First-principles data

Formula, Symmetry, Theory, Result, experimental value
SnSi3O8, C2/m, DFT (PBEsol), lattice constant a 8.576 angstrom; b-axis lattice constant 5.681 angstrom; lattice parameter c 4.359 angstrom; density 5.177 g/cc; average distance from each atom to its closest neighbor 1.808 angstrom; conventional-cell β 91.63 deg, -
marcasite-type RuAs2, -, DFT (PBEsol), lattice constant a 5.426 angstrom; b-axis lattice constant 6.167 angstrom; lattice parameter c 2.966 angstrom; density 8.397 g/cc; average distance from each atom to its closest neighbor 2.434 angstrom; minimum nearest-neighbour distance 2.434 angstrom, "a = 5.428, b = 6.183, c = 2.969 Å (diffraction, on the paper's own axes), density 8.364 g/cm³ (loellingite, 298 K)"